DFT (PBEsol) predicts that ordered Sn0.25Si0.25Ge0.5 in Pmm2 (-2.4% uniaxial deformation along [100]) has an energy relative to the unstrained cell of 4.870 meV/atom and a uniaxial stress, positive in tension of -2.686 GPa.
SevenNet-0 (machine-learned potential) predicts that Cu4CoNb in F-43m has a volume of 12.6 Å³ per atom.
SevenNet-0 (machine-learned potential) predicts that Cd2SrF6 in P-31m has a volume of 17.3 Å³ per atom.
HISS gives IrWO4 in I41md (remark: doubtful) a calculated band gap of 1.89 eV.
r2SCAN+SOC gives cubic antiperovskite Mg3NSb a calculated band gap of 1.08 eV. Experiment gives Mg3NSb (Pm-3m) a smallest direct gap of 1.3 eV (film, 295 K, optical absorption onset).
PET-OMat-S (machine-learned potential) predicts that GaIn2PSb2 in P-4m2 (remark: without LO-TO splitting) has a highest zone-center phonon of 282 cm⁻¹.
r2SCAN+rVV10 gives PbP2Te4 in R-3m a density of 6.606 g/cm³, a mean distance to the nearest neighbour of 2.861 Å, a lattice constant a of 4.075 Å, a lattice constant c of 40.88 Å and a mean distance from the P site to its 6 nearest neighbours of 2.832 Å.
LDA+U predicts that VGaF6 in R-3 (+0.75% biaxial strain in the (0001) plane) has a magnetic moment of 0.25 μB per atom.